Simulation summary

compound, space group, case, functional, remark, result, measured
Y₂AuCuSb₄, P4̄m2, "(001) biaxial strain, ε = +3%", optB88-vdW, -, DOS within ~0.2 eV of EF 0.331 states/eV per atom, -
NaCl-type LaP, -, -, DFT (PBE), -, G_Hill 44.73 GPa; VRH Young's modulus 111.3 GPa; C11 162.9 GPa; C12 27.51 GPa; C44 33.70 GPa; VRH Poisson's ratio 0.244, -
Ni₃Fe, R3̄m, "(112̄0) biaxial strain, ε = -0.5%", DFT (PBEsol), -, DOS within ~0.2 eV of EF 1.208 states/eV per atom; average vF 2.685 10⁵ m/s; spin polarization ratio near the Fermi energy -64.27 %; maximum site-projected spin moment 2.421 μB; strain-induced change in total energy 0.762 meV atom⁻¹; avg. in-plane stress (+ = tension) -2.145 GPa, "unstrained Ni3Fe (Pm-3m): ordered moment = 2.97 μB (for Fe, neutron diffraction)"
ZrSSe, P3m1, -, PBE+D3(BJ), -, volumetric mass density 4.803 g/cm^3; ⟨dNN⟩ 2.618 Å; unit-cell edge length a 3.684 Å; c-axis length 11.90 Å; mean distance d_avg of the 6 nearest atoms from the Zr site 2.618 Å, -
ordered AlIn₀.₅Ga₀.₅O₃, R3, -, DFT (PBE), doubtful: it includes the strain energy of another functional's geometry, E_f -2.30 eV per atom, -
AlB₃N₄, Pmm2, -, rev-vdW-DF2, -, calculated electronic band gap 2.96 eV, -
W₂MoSi₆, Fmmm, under uniaxial strain of -0.75% in the [001] direction, DFT (PBEsol), -, longest Mo–neighbour distance in the first coordination sphere 2.621 Å; mean transverse normal strain 0.099 %, -
AlN, Pa-3, -, HSE06@PBE, -, calculated Eg^dir 3.662 eV, "AlN (F-43m): smallest direct gap = 5.93 eV (film, spectroscopic ellipsometry)"
ZrCrN₂, P6̄m2, in the ZrMoN₂ lattice, SCAN, doubtful, DOS within ~0.2 eV of EF 0.409 states/eV per atom; average vF 1.622 10⁵ m/s, -
VBi₂CrO₆, C2/c, -, r2SCAN meta-GGA, -, maximum site-projected spin moment 2.890 μB, -
BaPbHf₂O₆, Cm, -, r2SCAN meta-GGA, -, volume 14.3 Å3/atom, -
CuAu-ordered Ga₀.₅Al₀.₅As, -, -, SevenNet-l3i5 (machine-learned potential), -, volume 23.8 Å3/atom, -
ordered KCl₀.₅Br₀.₅, R3̄m, "(0001) biaxial strain, ε = +1%", AM05, -, electron effective mass m* 0.42 m_0, -
La₂PbSnO₆, R3̄, "(0001) biaxial strain, ε = -1%", DFT-LDA, -, volume 15.1 Å3/atom, -
AuGaSSe, P6̄m2, -, r2SCAN+D4, -, calculated electronic band gap 0.00 eV, -
HfZrS4, P-3m1, at 1 GPa, PBE0@PBE, -, calculated electronic band gap 2.17 eV, -
CoNiSi4, R-3m, -2% biaxial strain in the (0001) plane, DFT (PBEsol), -, DOS within ~0.2 eV of EF 0.175 states/eV per atom; strain-induced change in total energy 12.83 meV atom⁻¹; avg. in-plane stress (+ = tension) -8.144 GPa, -
2H delafossite CuGaO₂, -, -, PW91, -, calculated electronic band gap 0.75 eV, CuGaO2 (delafossite): optical gap = 3.6 eV (direct absorption edge)
La₄O₄SSe, P2/m, "(001) biaxial strain, ε = +3.6%", DFT (PBEsol), -, hole effective mass (harmonic mean over directions) 0.995 m_0; strain-induced change in total energy 24.83 meV atom⁻¹; avg. in-plane stress (+ = tension) 5.489 GPa, -
RuAl₂Co, Fm3̄m, P = 20 GPa, DFT (PBE), -, volume 11.6 Å3/atom, -
FePdNi₆, P4/mmm, "(001) biaxial strain, ε = +1.5%", PET-OMat-S (machine-learned potential), -, strain-induced change in total energy 3.581 meV atom⁻¹; avg. in-plane stress (+ = tension) 3.209 GPa, -
ZrN, P6₃/mmc, under uniaxial strain of +1% in the [0001] direction, DFT-LDA, -, DOS within ~0.2 eV of EF 0.276 states/eV per atom, -
Ge₆SeTe₅, Cm, "(001) biaxial strain, ε = -2%", SCAN, -, calculated Eg^dir 0.578 eV, -
AlB₅P₆, Amm2, -, PET-OMat-S+D3(BJ) (machine-learned potential), without LO-TO splitting, highest Γ-point phonon frequency 1027 cm-1, -